Compound & Space group & Case & Method & Remark & Result & measured \\
\hline
rhombohedral Cd$_5$Hg$_2$Te$_7$ & R3m & - & Stillinger-Weber (force field) & without LO-TO splitting & highest zone-center phonon frequency 202 cm-1 & - \\
tetragonal Ce$_2$Ir$_3$PdSi$_4$ & P$\bar{4}$m2 & at 5 GPa & PBEsol & - & calculated band gap 0.0 eV & - \\
cubic TiPdNiGa & F$\bar{4}$3m & - & vdW-DF3-opt1 & - & volume 14 Å³/atom & - \\
CrPt4 & I4/m & on the lattice of CrRh4 & PBEsol & - & calculated band gap 0.0 eV & - \\
monoclinic Mg$_2$Al$_2$FeS$_6$ & C2/m & - & HSE06 & doubtful: it includes the strain energy of another functional's geometry & formation energy -1.2 eV/atom & - \\
Rb2Pt4SeS5 & Cm & - & r2SCAN & - & calculated smallest direct gap 1.380 eV & - \\
monoclinic MnTaSe$_3$ & P2$_1$/m & at 2 GPa & LDA & - & net magnetic moment 0.0 μB/atom & - \\
rhombohedral Ca$_2$NCl & R$\bar{3}$m & strained +4.5% in shear between [1$\bar{1}$00] and [11$\bar{2}$0] & HSE06@PBE & - & calculated band gap 3.5 eV & - \\
triclinic Ta$_5$VRhNi & P1 & P1 chemical order, 50% hetero-pairs & HISS & doubtful: it includes the strain energy of another functional's geometry & energy relative to the Pmm2 order 0.870 meV/atom & - \\
Ta2MoPd9 & P4/mmm & +3.6% biaxial strain in the (001) plane, other dimensions held & PBEsol & - & density of states within about 0.4 eV of the Fermi level 0.892 states/eV per atom; spin polarisation near the Fermi level 31.89 %; mean in-plane stress, positive in tension 14.01 GPa & - \\
Hf2ZrSe4Te2 & P-3m1 & - & LDA & doubtful: it includes the strain energy of another functional's geometry & formation energy -1.2 eV/atom & - \\
rhombohedral SrZrN$_2$ & R$\bar{3}$m & - & r2SCAN & - & lattice constant a 3.376 Å; lattice constant c 17.77 Å; density 5.875 g/cm³; mean distance to the nearest neighbour 2.370 Å & a = 3.373, c = 17.676 Å (powder X-ray diffraction) \\